{"compound": "PbCuSeF", "space_group": "P4/nmm, tetragonal", "method": "r²SCAN", "atomic volume [Å³ per atom]": 18}
{"compound": "RbKSe", "space_group": "F-43m", "method": "r2SCAN+rVV10", "G-modulus [GPa]": 7, "tensile modulus [GPa]": 19}
{"compound": "double perovskite Sr2CrOsO6", "space_group": "R-3, rhombohedral", "method": "HSE", "max. atomic moment [μB]": 2.35, "saturation magnetization [T]": 0.00, "experimental value": "ordered moment = 2.03 μB (for Cr, 2 K, neutron powder diffraction), saturation moment per atom = 0.022 μB (polycrystal, 4.5 K, vibrating-sample magnetometry up to 35 T)"}
{"compound": "TlMgBr3", "space_group": "Pnma, orthorhombic", "method": "HSEsol", "atomic volume [Å³ per atom]": 28}
{"compound": "KAlTe2", "space_group": "I-4m2", "method": "HSEsol", "atomic volume [Å³ per atom]": 32}
{"compound": "Ac4O5Te", "space_group": "I-4m2, tetragonal", "method": "r²SCAN", "ΔEf [eV/atom]": -3.4}
{"compound": "AcVO4", "space_group": "I41/a", "method": "r²SCAN", "net spin moment [μB per atom]": 0.0}
{"compound": "SrMn4Bi5", "space_group": "P-6m2, hexagonal", "method": "r²SCAN", "remark": "the magnetic order is undecided", "net spin moment [μB per atom]": 1.5}
{"compound": "CuScS2", "space_group": "P3m1, trigonal", "method": "r²SCAN", "density ρ [g cm⁻³]": 3.96, "ΔE vs. competing phases [meV per atom]": -30, "atomisation energy per atom [eV/atom]": 4.95}
{"compound": "NbPtGe", "space_group": "Pnma, orthorhombic", "system": "compare: elements", "method": "GGA-PBEsol", "volume V from the PBE functional revised for solids (PBEsol) [Å³ per atom]": 15.74, "energy of formation ΔEf (GGA-PBEsol) [eV/atom]": -0.595}
{"compound": "SnF3", "space_group": "Imma, orthorhombic", "method": "GGA-PBE", "theoretical smallest direct band-gap energy Eg,dir [eV]": 1.37}
{"compound": "DyPt2B", "space_group": "P6222, hexagonal", "method": "GGA-PBE", "atomic volume [Å³ per atom]": 16}
{"compound": "LaNiIr4", "space_group": "Cmmm", "method": "r²SCAN", "atomic volume [Å³ per atom]": 17}
{"compound": "NbCo2Zn", "space_group": "Fm-3m, cubic", "method": "r2SCAN+rVV10", "atomic volume [Å³ per atom]": 13}
{"compound": "KFeSe2", "space_group": "C2/c, monoclinic", "method": "r²SCAN", "atomic volume [Å³ per atom]": 28}
{"compound": "HfNiP", "space_group": "I41md", "method": "r²SCAN", "atomic volume [Å³ per atom]": 14}
{"compound": "FeMoO5", "space_group": "P-1, triclinic", "method": "r2SCAN+U", "density ρ [g cm⁻³]": 4.13, "ΔE vs. competing phases [meV per atom]": 172}
{"compound": "NbI2Cl", "space_group": "C2/m", "method": "r2SCAN+rVV10", "density ρ [g cm⁻³]": 5.12, "ΔE vs. competing phases [meV per atom]": 52, "atomisation energy per atom [eV/atom]": 3.67}
{"compound": "olivine-type Ca2SnS4", "method": "r²SCAN", "density ρ [g cm⁻³]": 2.89, "ΔE vs. competing phases [meV per atom]": 1, "atomisation energy per atom [eV/atom]": 4.36, "experimental value": "density = 2.9256 g/cm³ (orthorhombic, calculated from X-ray cell)"}
{"compound": "Pb5O4S", "space_group": "P21/m", "method": "r2SCAN+rVV10", "ΔEf [eV/atom]": -1.1}
{"compound": "RbVS2", "space_group": "C2/c, monoclinic", "method": "r2SCAN+rVV10", "incompressibility [GPa]": 21}
{"compound": "Na2Cu(OH)4", "space_group": "P21/c, monoclinic", "method": "r²SCAN", "ΔEf [eV/atom]": -1.2}
{"compound": "Cs2TlMnCl6", "space_group": "R-3m, rhombohedral", "method": "PBE+U", "net spin moment [μB per atom]": 0.0}
{"compound": "KFe2TcS4", "space_group": "Cm, monoclinic", "method": "r2SCAN+rVV10", "current spin polarization along the optimal direction [%]": 0.0, "maximum altermagnetic spin splitting [eV]": 0.00, "average altermagnetic spin splitting [eV]": 0.000}